Co3CdMg2O6 (space group R3)
functional: MACE-MPA-0 (machine-learned potential)
remark: not the ground state
mean atomic volume: 13 Å³/atom

Cd3ZnTe4 (space group P-43m)
functional: MACE-MPA-0 (machine-learned potential)
mean atomic volume: 35 Å³/atom

bcc In
functional: DFT-PBEsol
mean atomic volume: 26 Å³/atom
expt.: In (I4/mmm): volume = 26.02 Å³/atom (diffraction)

CdHgTe2 (space group P-4m2)
functional: MACE-MPA-0 (machine-learned potential)
mean atomic volume: 37 Å³/atom

In2TeSe (space group R3m)
functional: DFT (LDA)
mean atomic volume: 31 Å³/atom

rock-salt ScN, (001)-plane biaxial strain: -2.25%
functional: DFT-PBE
mean atomic volume: 11 Å³/atom
expt.: unstrained ScN (Fm-3m): volume = 11.46 Å³/atom (diffraction)

RuWO5 (space group Amm2), +0.75% biaxial strain in the (010) plane
functional: CHGNet 0.3.0 (machine-learned potential)
mean atomic volume: 14 Å³/atom

HfSSe (space group P21/m), -0.8% [001] uniaxial strain
functional: DFT (LDA)
mean atomic volume: 22 Å³/atom

SnPbBi2O6 (space group Pmm2)
functional: DFT-PBEsol
mean atomic volume: 17 Å³/atom

CuAu-ordered GaInSb2, -2% [110] uniaxial strain
functional: PET-OMat-S (machine-learned potential)
mean atomic volume: 33 Å³/atom

Rb2SiBrI5 (space group I4mm)
functional: DFT-r2SCAN
mean atomic volume: 40 Å³/atom

AgWK2Br6 (space group Fm-3m)
functional: DFT-PBEsol
mean atomic volume: 30 Å³/atom

NiTi7Si8 (space group Pm), (001)-plane biaxial strain: +1.2%
functional: SevenNet-l3i5 (machine-learned potential)
mean atomic volume: 15 Å³/atom

Mn2Ti (space group P63/mmc), -1.5% [1-100] uniaxial strain
functional: PET-OMAD-S (machine-learned potential)
mean atomic volume: 12 Å³/atom
expt.: unstrained Mn2Ti (P63/mmc): volume = 13.27 Å³/atom (diffraction)

Hf3CN2 (space group P6322), (0001)-plane biaxial strain: +2.4%
functional: DFT-PBEsol
mean atomic volume: 12 Å³/atom

Al7CuMo2Ta (space group Cm)
functional: DFT-PBEsol
mean atomic volume: 15 Å³/atom

Ga2SeS (space group P-6m2), at 3 GPa
functional: SevenNet-0+D3(BJ) (machine-learned potential)
mean atomic volume: 21 Å³/atom

fluorite-type CoSi2 (space group Fm-3m)
functional: DFT-r2SCAN
mean atomic volume: 13 Å³/atom
expt.: volume = 12.87 Å³/atom (diffraction)

MgCaSi (space group Pnma), +2.4% [001] uniaxial strain
functional: DFT-PBE
mean atomic volume: 23 Å³/atom
expt.: unstrained MgCaSi (Pnma): volume = 22.93 Å³/atom (296 K, diffraction)

ZrHfSr2O6 (space group P4/mmm), at 2 GPa
functional: DFT-PBEsol
mean atomic volume: 14 Å³/atom

Ge2Sn (space group P3m1), (0001)-plane biaxial strain: -1.5%
functional: PET-MAD-S 1.6 (machine-learned potential)
mean atomic volume: 27 Å³/atom

NbOCl3 (space group P42/mnm), at 4.5 GPa
functional: rev-vdW-DF2
mean atomic volume: 20 Å³/atom
expt.: NbOCl3 (P42/mnm) at ambient pressure: volume = 23.40 Å³/atom (diffraction)

In2MgLi (space group F-43m), at 3 GPa
functional: optB88-vdW
mean atomic volume: 22 Å³/atom

PtPd3Si4 (space group Pm), +1.2% biaxial strain in the (010) plane
functional: PET-MAD-S 1.6 (machine-learned potential)
mean atomic volume: 15 Å³/atom

LiSbS2 (space group C2/c), +0.8% [010] uniaxial strain
functional: DFT (LDA)
remark: doubtful
mean atomic volume: 19 Å³/atom

Cs3FeO3 (space group P21/c)
functional: PBE+U
mean atomic volume: 25 Å³/atom

In4Te2SeS (space group P3m1), -1% [11-20] uniaxial strain
functional: PBE+D3(BJ)
mean atomic volume: 31 Å³/atom

Al4Se3S (space group P3m1)
functional: PET-OMAD-S+D3(BJ) (machine-learned potential)
mean atomic volume: 23 Å³/atom

NaKNbSe2 (space group P3m1)
functional: PET-OMat-S (machine-learned potential)
mean atomic volume: 27 Å³/atom

VSnS4 (space group P3m1)
functional: PBE+D3(BJ)
mean atomic volume: 20 Å³/atom

Bi2IBr (space group Cm)
functional: PET-MAD-S 1.6+D3(BJ) (machine-learned potential)
mean atomic volume: 38 Å³/atom

InCuAg (space group Cm), (001)-plane biaxial strain: +2%
functional: DFT-r2SCAN
mean atomic volume: 17 Å³/atom